Calculated properties

LaScSbTe (R3m, No. 160) by DFT-PBEsol (remark: without LO-TO splitting) → highest phonon wavenumber at q = 0 (without LO–TO splitting) 201 cm⁻¹
zinc blende BN, shear strain of +2.25% between the [110] and [001] directions by DFT (LDA) (remark: without LO-TO splitting) → highest phonon wavenumber at q = 0 (without LO–TO splitting) 1107 cm⁻¹ [measured: unstrained BN (zinc blende, F-43m): highest zone-centre phonon = 1055 cm⁻¹ (UV Raman)]
KIF2 (P63/mmc, No. 194) by DFT (LDA) (remark: without LO-TO splitting) → highest phonon wavenumber at q = 0 (without LO–TO splitting) 484 cm⁻¹
Zr2NbMoC3 (R3m) by DFT-PBEsol (remark: without LO-TO splitting) → highest phonon wavenumber at q = 0 (without LO–TO splitting) 663 cm⁻¹
ZrCuAl2 (P4/mmm, No. 123) by DFT-r2SCAN (remark: without LO-TO splitting) → highest phonon wavenumber at q = 0 (without LO–TO splitting) 354 cm⁻¹
In2Ga2S3Se (Cm), +1% biaxial strain in the (100) plane by rVV10 (remark: without LO-TO splitting) → highest phonon wavenumber at q = 0 (without LO–TO splitting) 305 cm⁻¹
BaZrO3 (C2221, No. 20), in the BaTiO3 lattice by DFT-r2SCAN (remark: without LO-TO splitting) → highest phonon wavenumber at q = 0 (without LO–TO splitting) 974 cm⁻¹ [measured: unstrained BaZrO3 (cubic perovskite, Pm-3m): highest zone-centre phonon = 516 cm⁻¹ (single crystal, infrared reflectivity with Kramers-Kronig analysis)]
Sn2PtS3Se3 (Cm, No. 8) by r2SCAN+rVV10 (remark: without LO-TO splitting) → highest phonon wavenumber at q = 0 (without LO–TO splitting) 329 cm⁻¹
Hf4CO (P2/m, No. 10) by DFT-r2SCAN (remark: without LO-TO splitting) → highest phonon wavenumber at q = 0 (without LO–TO splitting) 577 cm⁻¹
Cs3OI (Pm-3m) by PET-MAD-S 1.6 (machine-learned potential) (remark: without LO-TO splitting) → highest phonon wavenumber at q = 0 (without LO–TO splitting) 77 cm⁻¹
Ba2La4SO7 (R3m), +3% biaxial strain in the (0001) plane by DFT-r2SCAN (remark: without LO-TO splitting) → highest phonon wavenumber at q = 0 (without LO–TO splitting) 444 cm⁻¹
ordered Ga0.5In0.5S (R3m, No. 160) by DFT-PBEsol (remark: without LO-TO splitting) → highest phonon wavenumber at q = 0 (without LO–TO splitting) 230 cm⁻¹
Sc4PdNi2Cu (R-3m, No. 166), +0.5% isotropic strain within the (10-10) plane by MACE-MPA-0 (machine-learned potential) (remark: without LO-TO splitting) → highest phonon wavenumber at q = 0 (without LO–TO splitting) 206 cm⁻¹
cubic Mn2RuSn (F-43m, No. 216), -1.5% equibiaxial strain in (111), other strain components zero by DFT-r2SCAN (remark: without LO-TO splitting) → highest phonon wavenumber at q = 0 (without LO–TO splitting) 255 cm⁻¹
In3SbP2As2 (Amm2) by DFT-HSE06 (remark: without LO-TO splitting) → highest phonon wavenumber at q = 0 (without LO–TO splitting) 298 cm⁻¹
Pd4Au (Immm), +1% biaxial strain in the (010) plane by PET-OMAD-S (machine-learned potential) (remark: without LO-TO splitting) → highest phonon wavenumber at q = 0 (without LO–TO splitting) 209 cm⁻¹
CuCNS (P63mc, No. 186) by DFT-PBEsol (remark: without LO-TO splitting) → highest phonon wavenumber at q = 0 (without LO–TO splitting) 2197 cm⁻¹ [measured: CuCNS (3-layer polytype, R3m): highest zone-centre phonon = 2173 cm⁻¹ (powder, Raman)]
full-Heusler Co2FeSi by DFT-r2SCAN (remark: without LO-TO splitting) → highest phonon wavenumber at q = 0 (without LO–TO splitting) 331 cm⁻¹
In2AlGaAs2Sb2 (Pm, No. 6), in the In2AlGaP2Sb2 lattice by DFT-r2SCAN (remark: without LO-TO splitting) → highest phonon wavenumber at q = 0 (without LO–TO splitting) 352 cm⁻¹
Pd4AgGaP (P4/mmm, No. 123) by DFT-PBEsol (remark: without LO-TO splitting) → highest phonon wavenumber at q = 0 (without LO–TO splitting) 330 cm⁻¹
CaGa2Se2Te2 (Cccm) by DFT-r2SCAN (remark: without LO-TO splitting) → highest phonon wavenumber at q = 0 (without LO–TO splitting) 268 cm⁻¹
Li6Au2IBr3 (C2, No. 5) by PET-MAD-S 1.6+D3(BJ) (machine-learned potential) (remark: without LO-TO splitting) → highest phonon wavenumber at q = 0 (without LO–TO splitting) 349 cm⁻¹
MgZn3S2Se2 (R3m, No. 160) by MACE-MPA-0 (machine-learned potential) (remark: without LO-TO splitting) → highest phonon wavenumber at q = 0 (without LO–TO splitting) 295 cm⁻¹
Ge3Sc2Se2Te4 (R3m) by r2SCAN+rVV10 (remark: without LO-TO splitting) → highest phonon wavenumber at q = 0 (without LO–TO splitting) 267 cm⁻¹